{"formula": "intermetallic In4Bi", "sg": "P-3m1", "case": "-0.8% [1-100] uniaxial strain", "xc": "MACE-MPA-0 (machine-learned potential)", "remark": "without LO-TO splitting", "ω_max(Γ) [cm⁻¹]": 89}
{"formula": "intermetallic LaAgPt2Zn2", "sg": "Cccm", "case": "keeping the LaAgPt2Al2 lattice", "xc": "PET-OMAD-S (machine-learned potential)", "remark": "without LO-TO splitting", "ω_max(Γ) [cm⁻¹]": 260}
{"formula": "lead cadmium tin sulfide (PbCdSnS3)", "sg": "P3m1", "case": "+1.5% biaxial strain in (0001), no Poisson relaxation", "xc": "r2SCAN meta-GGA", "remark": "without LO-TO splitting", "ω_max(Γ) [cm⁻¹]": 239}
{"formula": "rubidium yttrium chloride (Rb3YCl6)", "sg": "R-3", "case": "keeping the Rb3LaCl6 lattice", "xc": "HISS", "remark": "without LO-TO splitting", "ω_max(Γ) [cm⁻¹]": 253}
{"formula": "scandium palladium gallium germanide (Sc3PdGa3Ge2)", "sg": "P-62m", "xc": "SevenNet-0 (machine-learned potential)", "remark": "without LO-TO splitting", "ω_max(Γ) [cm⁻¹]": 186}
{"formula": "intermetallic Mg4IrNiIn2", "sg": "P-6m2", "xc": "MACE-MPA-0 (machine-learned potential)", "remark": "without LO-TO splitting", "ω_max(Γ) [cm⁻¹]": 277}
{"formula": "TiAlN2", "sg": "I41/amd", "xc": "PET-OMat-S (machine-learned potential)", "remark": "without LO-TO splitting", "ω_max(Γ) [cm⁻¹]": 655}
{"formula": "CaF2-type nickel disilicide", "case": "+3% [110] uniaxial strain", "xc": "GFN1-xTB (tight binding)", "remark": "without LO-TO splitting", "ω_max(Γ) [cm⁻¹]": 241}
{"formula": "Cs2ZrBr5I", "sg": "I4mm", "case": "+1.6% isotropic strain within the (100) plane", "xc": "r2SCAN meta-GGA", "remark": "without LO-TO splitting", "ω_max(Γ) [cm⁻¹]": 225}
{"formula": "Al4PAs2Sb", "sg": "R3m", "xc": "PET-OMat-S (machine-learned potential)", "remark": "without LO-TO splitting", "ω_max(Γ) [cm⁻¹]": 410}
{"formula": "K2ZnGeO4", "sg": "I-4", "case": "keeping the K2CdGeO4 lattice", "xc": "DFT (PBEsol)", "remark": "without LO-TO splitting", "ω_max(Γ) [cm⁻¹]": 712, "experimental value": "unstrained K2ZnGeO4 (Pca21): highest zone-centre phonon 801.5 cm⁻¹ (powder, Raman)"}
{"formula": "Ga5AlN2P4", "sg": "P3m1", "case": "+1.6% biaxial strain in (11-20), no Poisson relaxation", "xc": "PET-OMat-S+D3(BJ) (machine-learned potential)", "remark": "without LO-TO splitting", "ω_max(Γ) [cm⁻¹]": 583}
{"formula": "cadmium mercury zinc selenide (CdHgZnSe3)", "sg": "Cm", "xc": "DFT (PBEsol)", "remark": "without LO-TO splitting", "ω_max(Γ) [cm⁻¹]": 212}
{"formula": "Cs2MgGeCl6", "sg": "Fm-3m", "xc": "PET-MAD-S 1.6 (machine-learned potential)", "remark": "without LO-TO splitting", "ω_max(Γ) [cm⁻¹]": 276}
{"formula": "intermetallic BeOsSn", "sg": "I4mm", "xc": "DFT (PBEsol)", "remark": "without LO-TO splitting", "ω_max(Γ) [cm⁻¹]": 445}
{"formula": "RbAsCl3F", "sg": "P1", "xc": "DFT (PBEsol)", "remark": "without LO-TO splitting", "ω_max(Γ) [cm⁻¹]": 601}